Computed values

formula	space group	case	theory	remark	result	measured
CdGa2GeAs4	Pmn2_1	-	r²SCAN+rVV10	-	formation enthalpy -0.27 eV atom⁻¹	-
SrThP2	R-3m	-	r2SCAN	-	ε∞ (r2SCAN) 10.67	-
Na4Ca(CN2)3	Im-3m	-	r2SCAN	-	incompressibility 71 GPa	-
Ti3Se4	P6_3/m	-	PBEsol	-	formation enthalpy -1.27 eV atom⁻¹	-
Fe8Co7Ni	R3m	(11-20) surface	r2SCAN	-	surface energy 2.62 J m⁻²	-
Ti4ZnB4	Immm	-	linear response in r²SCAN	-	total EPC strength 0.22	-
BePd2S3	I-4m2	-	r2SCAN	-	atomic volume 17.4 Å3/atom	-
CaPtTe2Cl2	P-3m1	-	r²SCAN+rVV10	-	formation enthalpy -1.57 eV atom⁻¹	-
InSbS3	Pnma	(100) surface plane	r²SCAN+rVV10	-	ionization potential (IP) 6.12 eV	-
Zn3SbTe2	P3m1	(11-20) surface	r²SCAN+rVV10	-	E_vac − EF 4.73 eV	-
SrBiHfO4	I4mm	(101) surface	r2SCAN	perhaps lowered by a distortion	surface energy 0.38 J m⁻²	-
Mg2PdAgSnSb	Pmm2	-	r²SCAN+rVV10	-	width of the transparency window above the lowest plasmon 0.00 eV; width of the photon-energy interval showing hyperbolic behaviour 0.00 eV; C* value in CIELAB colour space 38; lightness L* 55; a* 31; b* value -23	-
ZrF2	P-1	-	r2SCAN	-	incompressibility 70 GPa	-
PdVO2	R-3m	-	r2SCAN	-	computed bandgap 0.00 eV	-
K4Ga13GeSb4P5	I-4	non-spin-polarized	r2SCAN	-	atomic volume 23.7 Å3/atom	-
Cs3Hf3Ge3SbO16	R3m	-	r²SCANh	-	ε∞ 2.51; lowest zone-center optical phonon frequency 36 cm^-1; highest zone-centre phonon wavenumber with the longitudinal-optical (LO) correction 883 cm^-1	-
ReMn2	P6_3/mmc	-	r2SCAN	-	magnetization M 0.00 μB per atom	-
theta-dinickel silicide	-	-	r2SCAN	-	RMS Fermi velocity vF,rms 4.65 10⁵ m/s; unscreened plasma frequency along a 5.87 eV; b-axis plasma energy ħω_p 5.87 eV; plasma frequency along the c axis 4.58 eV	-
2H-molybdenum(IV) telluride	P6_3/mmc	-	HSE06	-	computed minimum vertical gap between the valence and conduction bands 1.41 eV	smallest direct gap = 1.06 eV (roughly, as the A exciton's energy, at an unstated temperature, by spectroscopic ellipsometry, on exfoliated multilayer flakes)
Sr4Hf3O10	I4/mmm	-	r²SCAN+rVV10	-	formation enthalpy -3.62 eV atom⁻¹	-
SrCd(CN2)2	R-3m	wavelength: 248, thickness: 2000, diameter: 50, bias: 3, gap: HSE06, bands: semilocal	AMSET (on r²SCAN's bands)	-	electron mobility in the photodiode 14.6 cm2/V·s; photodiode hole mobility μh 5.5 cm2/V·s	-
orthorhombic stannous tungstate	-	-	r2SCAN	-	atomic volume 13.8 Å3/atom	volume = 13.65 Å³/atom (diffraction)
MgSc6O3N4	R3	-	r2SCAN	-	atomic volume 11.0 Å3/atom	-
Th2VN3	Immm	-	r2SCAN	-	density ρ 10.41 g/cm^3; decomposition energy (negative if stable) -51 meV atom⁻¹; cohesive energy per atom 6.84 eV atom⁻¹; density of states at the Fermi energy 0.19 per eV per atom	-
Cd2PCl	I-42d	(101) surface plane	r2SCAN	-	surface energy 0.32 J m⁻²	-
NaAl4W3Re4O27	Pc	-	r2SCAN	-	shear modulus 87 GPa; Young's modulus (Y) 215 GPa	-
Cd2ZnBe7Te10	C2	-	HSE06	-	computed minimum vertical gap between the valence and conduction bands 2.78 eV	-
LaIr3B2	P6/mmm	-	HSE06	-	density ρ 14.96 g/cm^3; decomposition energy (negative if stable) 33 meV atom⁻¹	-
HfNbMoGa2	Cmmm	-	r2SCAN	-	computed bandgap 0.00 eV	-
Tl2MgSnSe4	I-42m	-	r²SCAN+rVV10	-	density ρ 6.54 g/cm^3; decomposition energy (negative if stable) -6 meV atom⁻¹; cohesive energy per atom 3.33 eV atom⁻¹	-
Rb2ZrF5	P4/mmm	-	r²SCAN+rVV10	-	atomic volume 20.8 Å3/atom	-
Ti4ON4	I4/m	-	r2SCAN	-	formation enthalpy -2.07 eV atom⁻¹	-